First-principles data

formula, symmetry, method, atomic volume [Å3/atom], experimental value
rhombohedral Ge1 Sb2 Se4, "R3m, no. 160", LDA, 25.0, -
monoclinic Al2 Ga4 N5 P1, "C2, no. 5", r2SCAN, 12.4, -
BN, P-6m2, LDA, 8.7, BN (F-43m): volume = 5.91 Å³/atom (diffraction)
orthorhombic La2 O1 S2, "Pnma, no. 62", SevenNet-l3i5 (machine-learned potential), 23.3, -
tetragonal chromium niobate, "I-4m2, no. 119", r2SCAN, 12.0, -
monoclinic Al1 Lu3 O6, "Cm, no. 8", PBE, 14.0, -
loellingite iron diarsenide, -, PBE, 15.3, volume = 15.24 Å³/atom (diffraction)
orthorhombic As2 Ca3 H2 Sr1, "Fmmm, no. 69", PBEsol, 22.4, -